First-principles data

According to r2SCAN+D3(BJ), monoclinic Bi3SbS2TeSe3 (Cm) has an a of 19.59 Å, a lattice parameter b of 4.115 Å, a c-axis length of 7.130 Å, a calculated density of 6.852 g/cm^3, an average distance from each atom to its closest neighbor of 2.826 Å and a conventional unit cell angle β of 96.87 degrees. At the PBEsol level, monoclinic PdPtTe4 (P21/c) shows an a of 6.597 Å, a lattice parameter b of 6.587 Å, a c-axis length of 6.567 Å, a calculated density of 9.449 g/cm^3, an average distance from each atom to its closest neighbor of 2.705 Å and a conventional unit cell angle β of 90.84 degrees. According to PBE, Mg_{In} in rhombohedral InB3P2Sb2 (R3m) (sublattice concentration 1/4) has an a of 3.674 Å, a c-axis length of 37.43 Å, a ⟨dNN⟩ (dopant site, 3-fold coordination) of 2.409 Å and a change in cell volume per atom of -1.331 %. Experimentally, Co2Si (Pnma) has a = 4.906, b = 3.729, c = 7.09 Å (powder, Guinier X-ray diffraction, on the paper's own axes). At the r2SCAN level, Co2Si (Pnma) shows an a of 4.854 Å, a lattice parameter b of 3.704 Å and a c-axis length of 6.967 Å. According to PBEsol, tetragonal GaInCu2Se4 (I-4) has an a of 5.662 Å and a c-axis length of 11.33 Å. At the PBEsol level, a (110) film of InP (about 8 Å thick) shows an a of 4.153 Å, a lattice parameter b of 5.874 Å, an average distance from each atom to its closest neighbor of 2.522 Å and a z_max − z_min of the atomic positions of 6.736 Å. At the PBEsol level, In_{Ti} (site 1 of 2) in orthorhombic Ti2WHfO8 (Pmm2) (sublattice concentration 1/4) shows an a of 3.938 Å, a lattice parameter b of 6.346 Å, a c-axis length of 8.680 Å, a ⟨dNN⟩ (dopant site, 5-fold coordination) of 2.117 Å and a change in cell volume per atom of 4.638 %. According to r2SCAN, monoclinic ordered Sn0.2Ge0.8 (C2/m) has an a of 13.74 Å, a lattice parameter b of 4.141 Å, a c-axis length of 10.14 Å, a calculated density of 5.406 g/cm^3, an average distance from each atom to its closest neighbor of 2.492 Å and a conventional unit cell angle β of 119.4 degrees. At the rev-vdW-DF2 level, Hf substituting for Ti (site 1 of 2) in Ti2TaMoSe8 (Pmm2) (1 in 4) shows an a of 3.450 Å, a lattice parameter b of 12.75 Å, a c-axis length of 5.983 Å, a ⟨dNN⟩ (dopant site, 6-fold coordination) of 2.638 Å and a change in cell volume per atom of 1.615 %. At the PBE+D3(BJ) level, trigonal MoTaSe3Te (P3m1) shows an a of 3.408 Å and a c-axis length of 12.84 Å. Measurements on BeO (P42/mnm) find a = 4.75, c = 2.74 Å (β). At the PBEsol level, β-beryllium oxide shows an a of 4.614 Å and a c-axis length of 2.690 Å. At the PBE+D3(BJ) level, monoclinic InLiBr2I2 (P2/m) shows an a of 6.644 Å, a lattice parameter b of 4.086 Å, a c-axis length of 6.861 Å, a calculated density of 4.809 g/cm^3, an average distance from each atom to its closest neighbor of 2.772 Å and a conventional unit cell angle β of 97.07 degrees. At the PBEsol level, MgZn3O4 (Cm) shows an a of 11.80 Å, a lattice parameter b of 3.255 Å, a c-axis length of 5.609 Å, a calculated density of 4.980 g/cm^3, an average distance from each atom to its closest neighbor of 1.969 Å and a conventional unit cell angle β of 118.4 degrees. At the PBE+D3(BJ) level, rhombohedral MoNb3S8 (R3m) shows an a of 6.535 Å, a c-axis length of 17.57 Å, a calculated density of 4.839 g/cm^3, an average distance from each atom to its closest neighbor of 2.432 Å and an avg. interlayer spacing of 5.857 Å. At the PBEsol level, W_{V} (5-fold site) in trigonal VAlC2 (P3m1) ((0001) biaxial strain ε∥ = +2% (ordered-cell indexing), 1 of 8 sublattice sites) shows an a of 3.465 Å, a c-axis length of 8.336 Å, a ⟨dNN⟩ (dopant site, 5-fold coordination) of 2.040 Å and a change in cell volume per atom of 0.758 %. At the PBEsol level, monoclinic Nb4Ta2C3 (C2/m) shows an a of 11.25 Å, a lattice parameter b of 3.107 Å and a c-axis length of 7.292 Å. According to PBE, Nb_{Te} in rhombohedral ZrLi2TeO6 (R3) (sublattice concentration 1/4) has an a of 5.230 Å, a c-axis length of 14.07 Å, a ⟨dNN⟩ (dopant site, 6-fold coordination) of 1.998 Å and a change in cell volume per atom of 0.628 %. At the PBEsol level, monoclinic NiFeB2 (P21/m) shows an a of 3.921 Å, a lattice parameter b of 3.017 Å, a c-axis length of 5.193 Å, a calculated density of 7.364 g/cm^3, an average distance from each atom to its closest neighbor of 1.944 Å and a conventional unit cell angle β of 91.66 degrees. According to PBEsol, a free-standing 2D crystal of ordered Mo0.5W0.5Te2 has an a of 3.494 Å, an average distance from each atom to its closest neighbor of 2.706 Å, a z_max − z_min of the atomic positions of 3.613 Å, an average bond length from Mo to its 6 closest atoms of 2.706 Å and an average bond length from W to its 6 closest atoms of 2.710 Å. At the r2SCAN level, N_{O} (next to 1 Ga and 2 Ge) in monoclinic Al2Ga2GeO8 (C2/m) (sublattice concentration 1/16) shows an a of 11.96 Å, a lattice parameter b of 2.948 Å, a c-axis length of 9.344 Å, a ⟨dNN⟩ (dopant site, 3-fold coordination) of 1.924 Å and a change in cell volume per atom of 0.931 %. According to r2SCAN+D3(BJ), MoSSe (Pnma) has an a of 12.82 Å, a lattice parameter b of 3.233 Å and a c-axis length of 5.591 Å. According to r2SCAN, Si substituting for Sb (site 6 of 6) in Ga5AlSb6 (P3m1) (1 in 18) has an a of 4.322 Å, a c-axis length of 21.13 Å, a ⟨dNN⟩ (dopant site, 4-fold coordination) of 2.429 Å and a change in cell volume per atom of -1.580 %. At the PBE level, rhombohedral ordered GaP0.2As0.8 (R3m) shows an a of 4.029 Å, a c-axis length of 49.32 Å, a calculated density of 4.880 g/cm^3, an average distance from each atom to its closest neighbor of 2.454 Å and a minimum nearest-neighbour distance of 2.390 Å. At the PBEsol level, rhombohedral ordered Hf0.8Zr0.2C (R-3m) shows an a of 3.266 Å and a c-axis length of 39.99 Å.